Simulation summary

ordered PbSe₀.₅S₀.₅ (P4/mmm, #123) (+2.4% [001] uniaxial strain) was studied in WC, where its theoretical band-gap energy equals 0.4 eV. When unstrained PbSe0.5S0.5 (alloy, Fm-3m) is measured, the band gap is 0.33 eV (300 K).